Lu2MgRh (No. 225) | r2SCAN+rVV10 | net magnetization: 0.00 μB/atom
TlInSe2 (No. 140) | a calculation of effective masses (r2SCAN on HSE06+D3's structure, without spin-orbit coupling) | direction-averaged hole mass: 0.42 m_e | electron density-of-states effective mass: 0.44 m_e | electron effective mass in the lightest direction: 0.44 m_e | m*e along the heaviest axis: 0.45 m_e | energy of the next band above the CBM at the same k-point, relative to the CBM: 1.72 eV | DOS effective mass md* for holes: 0.51 m_e
RaBaNb2O7 (No. 36) | a switching path (energies and Berry phases in r2SCAN) | intrinsic ferroelectric switching field Esw: 1.0 MV/cm
SrZnSi (No. 187) | phonons alone in r2SCAN, at 300 K | electron mean free path λ at 300 K (r2SCAN): 7.1 nm
Pd4ZnAl3 (Im-3m) | r2SCAN, from the optical spectrum | intraband plasma energy ħω_p: 7.97 eV
La2BiO3Br3 (No. 11) | r2SCAN+D4 | volumetric mass density: 6.60 g cm⁻³
K2SiOTe2 (No. 4) | DFT (r2SCAN) | formation energy per atom: -1.47 eV/atom
CdAl2Se4 (No. 227) | hybrid DFT (HSE06) | theoretical Eg: 2.39 eV [expt.: CdAl2Se4 (I-4): band gap = 3.07 eV (single crystal, 85 K, transmittance and reflectance)]
Ni3ZnN (No. 63) | DFT (r2SCAN) | net magnetization: 0.00 μB/atom
YSnP2 (No. 166) | DFT (r2SCAN) | atomic volume: 22.5 Å³/atom
TiCrH3 (No. 129) | DFT (r2SCAN) | maximum local moment m_max: 2.37 Bohr magnetons | μ_0M_s: 0.00 T | abs((N_↑ − N_↓)/(N_↑ + N_↓)) at EF: 0.0 % | energy advantage of parallel spin alignment over the best alternative arrangement: -359 meV per magnetic atom
CaZrO3 (No. 161) | DFT (r2SCAN) | static dielectric constant ε0: 22.0 [expt.: CaZrO3 (Pnma): static permittivity = 27 (ceramic, microwave frequency)]
BaVN2 (No. 64) | DFT (r2SCAN) | formation energy per atom: -1.29 eV/atom
Pt2AlTaO8 (No. 71) | a learned potential, at 300 K with vibrations, on a structure that the potential relaxed and DFT didn't | finite-temperature volume V at 300 K (MLIP, vibrations included): 10.57 Å³/atom
ScIr3B (No. 221) | DFT-PBEsol | electron-phonon resistivity at 300 K: 25.2 μΩ-cm
SrInCl3 (No. 36) | r2SCAN+rVV10 with independent particles and HSE06's gap, at long wavelengths | zero-frequency birefringence at the independent-particle level: 0.018 | n(0) (IPA): 1.88
Na4BaSbP (R3m) | DFT (r2SCAN) | volumetric mass density: 3.18 g cm⁻³ | E_hull (compound itself excluded from the hull): 50 meV/atom | cohesive energy per atom: 2.45 eV/atom
BaI2 (No. 164), nonmagnetic calculation | r2SCAN+rVV10 | atomic volume: 51.2 Å³/atom [expt.: BaI2 (Pnma): volume = 42.18 Å³/atom (diffraction)]
La2Yb (P-3m1) | DFT (r2SCAN) | net magnetization: 0.02 μB/atom
ramsdellite TiO2 (No. 62) | hybrid DFT (HSE06) | theoretical Eg: 4.17 eV [expt.: TiO2 (anatase, I41/amd): band gap = 3.2 eV (bulk)]
anti-Ruddlesden-Popper Ba4Bi2O | r2SCAN+rVV10 | atomic volume: 36.9 Å³/atom
Na3LuF6 (No. 8) | DFT (r2SCAN) | high-frequency dielectric constant: 2.04
CuZnP (No. 216) | hybrid DFT (HSE06) | theoretical Eg: 0.71 eV
Re5C2 (No. 164), nonmagnetic calculation | DFT (r2SCAN) | volumetric mass density: 18.81 g cm⁻³ | cohesive energy per atom: 7.49 eV/atom | density of states at the Fermi level: 0.511 per eV per atom
Ba2NiWO6 (Fm-3m) | r2SCAN+U | theoretical Eg: 3.64 eV [expt.: band gap = 3.2 eV (powder, UV-visible diffuse reflectance)]
ε-NiIn (No. 191) | DFT (r2SCAN) | electron-phonon resistivity at 300 K: 8.2 μΩ-cm
KBiS2 (No. 166) | DFT (r2SCAN) | static dielectric constant ε0: 47.2
LiTiN3 (No. 166) | r2SCAN+D4 | net magnetization: 0.00 μB/atom
SrTe2Br (No. 63) | DFT (r2SCAN) | formation energy per atom: -1.36 eV/atom
B2O3 (P32) | DFT-PBEsol | volumetric mass density: 3.14 g cm⁻³ [expt.: B2O3 (amorphous): density = 1.8 g/cm³ (ambient conditions)]
RbLiO (No. 64) | r2SCAN+U | net magnetization: 0.00 μB/atom
GaAlCl4 (No. 88), compare: mixture | RPBE against the same mixture | RPBE reaction energy for formation from the competing phases: -76 meV/atom